With DFT (PBEsol), we obtain for ilmenite-type ZnTiO₃ [R-3] (uniaxial strain ∥ [0001]: +1%) (remark: doubtful) an effective mass of electrons of 2.98 m_e.
Calculations on rutile-type WO₂ (pressurized to 4.5 GPa) with optB88-vdW yield a density of states within about 0.2 eV of the Fermi energy of 0.310 states/eV per atom.
With MACE-MPA-0 (machine-learned potential), we obtain for wurtzite BeO (under +5.4% shear between [11-20] and [1-100]) a strain energy of 8.455 meV atom⁻¹ and a tangential stress of 7.169 GPa.
With HSE06 hybrid DFT, we obtain for RbCl₂ [I4/mmm] (+1.5% (110) biaxial strain) an effective mass of electrons of 1.46 m_e.
Calculations on Nb₄Au₃ [P6/mmm] with DFT-LDA yield a density of states within about 0.2 eV of the Fermi energy of 0.940 states/eV per atom.
With HISS, we obtain for MoPt7 [P-6m2] a theoretical energy band gap of 0.00 eV.
Calculations on TlCuTiSe₃ [P2₁/m] with PET-OMAD-S (machine-learned potential) (remark: without LO-TO splitting) yield a highest Γ-point phonon frequency of 291 cm^-1.
With r2SCAN+D3(BJ), we obtain for C₇H₃ClN₂O₂ [P-1] (pressurized to 3 GPa) (remark: doubtful) a reciprocal of the direction-averaged inverse hole effective mass of 2.829 m_e.
With HSE06+D3(BJ), we obtain for C₁₀H₈Br₂Cl₂N₂Pt [P-1] (pressurized to 4 GPa) a theoretical energy band gap of 2.86 eV.
With r2SCAN meta-GGA, we obtain for InNi₄ [Immm] a crystal density of 9.382 g/cm3, a mean nearest-neighbour distance of 2.459 angstrom, a cell length a of 2.837 angstrom, a lattice constant b of 3.205 angstrom, a c-axis lattice parameter of 13.61 angstrom and a mean bond length between the In site and its 12 nearest neighbours of 2.715 angstrom.
With v2-sregTM, we obtain for alpha-MoB2 [P6/mmm] (+1% uniaxial strain along [1-100]) a density of states within about 0.2 eV of the Fermi energy of 0.499 states/eV per atom and a mean magnitude of the group velocity on the Fermi surface of 6.403 10⁵ m/s.
With DD-RSH-CAM, we obtain for Na₂H₄InO₄Cl [P4/nmm] a theoretical energy band gap of 7.67 eV.
With r2SCAN+SOC, we obtain for CrSi [Pm-3m] a density of states within about 0.2 eV of the Fermi energy of 0.626 states/eV per atom, a largest atomic spin magnetic moment of 1.904 μ_B and a largest orbital moment magnitude on any atom of 0.011 μ_B.
Calculations on Ca₄Ti₃O₁₀ [I4/mmm] with mBEEF yield an effective mass of electrons of 0.67 m_e.
With PET-MAD-S 1.6 (machine-learned potential), we obtain for CuAg₃Cd₂Ge₂S₄Se₄ [C2] a volume of 23.7 Å³ per atom.
With PBEsol+SOC, we obtain for MnB [Cmcm] (-1.6% (010) biaxial strain) a net magnetization of 0.79 Bohr magnetons per atom. In experiments on unstrained MnB (Cmcm), the saturation moment per atom is 0.77 μB (10 K, vibrating-sample magnetometry).
With HSE06 hybrid DFT, we obtain for UAu₂Si₂ [I4/mmm] a density of states within about 0.4 eV of the Fermi energy of 0.246 states/eV per atom and a largest atomic spin magnetic moment of 2.644 μ_B. Experimentally, it has an ordered moment of 0.9 μB (for U, give or take 0.1, in an up-up-down pattern of equal moments, at 2 K, by neutron diffraction and magnetisation, on a single crystal).
Calculations on MgTaPtAu [P4mm] with SCAN+rVV10 yield a formation enthalpy of -0.67 eV atom⁻¹.
Calculations on LiNCO [R3m] with DFT (PBEsol) yield a static dielectric constant κ of 8.3.
With r2SCAN meta-GGA, we obtain for La₂NiZrO₆ [R-3] (remark: not the ground state) a volume of 13.0 Å³ per atom.
With DFT (PBEsol), we obtain for Ni4Cu5Al3 [P3m1] a volume of 11.5 Å³ per atom.
With PBEsol+SOC, we obtain for RbTmSe₂ [R-3m] a net magnetization of 0.42 Bohr magnetons per atom.
Calculations on Ce4Pt3AuIn2 [Amm2] with WC yield a density of states within about 0.2 eV of the Fermi energy of 1.911 states/eV per atom.
Calculations on CuMnO₂ [P-1] (uniaxial [100] strain of +2%, laterally clamped) with HSE06 hybrid DFT yield a mean nearest-neighbour distance of 1.869 angstrom, a minimum first-shell distance around Mn of 1.932 angstrom and a longest Mn bond length in the first coordination shell of 1.942 angstrom.